First-principles data

Na6CdBr8 [Fm-3m]
functional: r2SCAN+D3(BJ)
remark: doubtful: it includes the strain energy of another functional's geometry
formation energy per atom: -1.8 eV per atom

alpha-copper indium selenide, (110) facet, thickness t = 8.3 Å
functional: AM05
valence band maximum below the vacuum level: 4.9 eV
lab value: CuInSe2 (I-42d): ionisation energy = 5.65 eV (single crystal, (011) face, photoelectron spectroscopy)

MoCoSi [F-43m]
functional: PBEsol
maximum local spin moment: 0.413 μB

Al2CTe [R3m], (11-20) facet, thickness t = 5.4 Å
functional: PBE
valence band maximum below the vacuum level: 4.4 eV

BPS4 (boron thiophosphate) [I-4], (100) facet, thickness t = 7.9 Å
functional: PBEsol
conduction band minimum below the vacuum level: 3.5 eV

TlSbPBr [R3m], (11-20) surface, 7.9 Å film
functional: PBE
conduction band minimum below the vacuum level: 3.1 eV

α-quartz germanium(IV) oxide [P3_121], Ga-on-Ge substitution, Ga doping level: 11.1%
functional: HSE06
M_tot per cell: 1 μB

BiSb3Se2Te4 [Cm], sheet, 1 layer
functional: r2SCAN+D3(BJ)
valence band maximum below the vacuum level: 5.1 eV

r-boron nitride [R3m], sheet, 4-layer-thick film
functional: rev-vdW-DF2
cleavage energy E_cl: 0.4 J m-2

ferroelectric orthorhombic zirconium(IV) oxide, (100) facet, thickness t = 5.3 Å
functional: HSE06@PBE
valence band maximum below the vacuum level: 8.5 eV

Ge2HfSiN4O2 [P1]
functional: SevenNet-l3i5 (machine-learned potential)
formation energy per atom: -1.2 eV per atom

MoPBr, sheet
functional: r2SCAN
remark: doubtful
valence band maximum below the vacuum level: 3.5 eV